Computed values

Formula	Space group	System	Functional	Remark	Result	observed
LaGa₃Al₄	P4/mmm	-	vdW-DF-cx	-	mean atomic volume 20 Å^3/atom	-
Rb2SCl4IBr	I4mm	-	r2SCAN+SOC	-	mean atomic volume 31 Å^3/atom	-
Fe₉Zn₂Cd	Cmmm	-	PET-OMat-S (machine-learned potential)	doubtful: the cell and its end members may not have kept one structure	Fe₃Zn–Fe₃Cd mixing energy (P4/mmm endmembers as reference) 33.19 meV atom⁻¹	-
LaPtGaN	P4/nmm	-	DFT-PBEsol	-	second-order elastic constant C33 248.6 GPa; second-order elastic constant C44 65.36 GPa; Poisson's ratio ν_H in the Hill approximation 0.326; polycrystalline longitudinal sound velocity 4.585 km/s; polycrystalline transverse sound velocity 2.328 km/s; θ_D from elastic constants 300.7 K	-
K2ScH5	P4/mmm	-	LDA (VWN)	doubtful	m_e* 1.03 m₀	-
Ti₅WGa₂	I4/mmm	-	DFT-r2SCAN	doubtful: the average over energy may be far from the value at the Fermi level itself, and can even change the other way	average DOS within approximately ±0.2 eV of the Fermi level 1.114 states/eV per atom	-
TaNb₂W₂Ti	Cmmm	-	PET-OMAD-S (machine-learned potential)	-	polycrystalline shear modulus in the Voigt-Reuss-Hill approximation 31.94 GPa; Hill-averaged Young's modulus 90.32 GPa; Poisson's ratio ν_H in the Hill approximation 0.414; polycrystalline longitudinal sound velocity 4.092 km/s; polycrystalline transverse sound velocity 1.568 km/s; θ_D from elastic constants 207.3 K	-
PtAu₃	C2/m	+2.4% isotropic strain within the (001) plane	DFT-PBEsol	-	mean atomic volume 17 Å^3/atom	-
Ni4Ag	C2/m	-	DFT-r2SCAN	-	average DOS within approximately ±0.4 eV of the Fermi level 1.083 states/eV per atom; spin polarization ratio near the Fermi energy -71.90 %; largest local magnetic moment (spin contribution) 0.826 μB	-
AgAlS₂	P3m1	+1% equibiaxial strain in (101̄0), other strain components zero	B1WC	-	calculated band gap 2.7 eV	unstrained AgAlS2 (I-42d): band gap = 3.13 eV (single crystal, room-temperature gap)
KAuC₂	P4₂/mmc	-2.4% isotropic strain within the (001) plane	DFT-PBEsol	-	E_strained − E_unstrained 22.50 meV atom⁻¹; average of the two in-plane principal stresses (tension taken as positive) -6.468 GPa	-
Zr4Sc2C3	C2/m	-	optPBE-vdW	-	average DOS within approximately ±0.2 eV of the Fermi level 0.672 states/eV per atom	-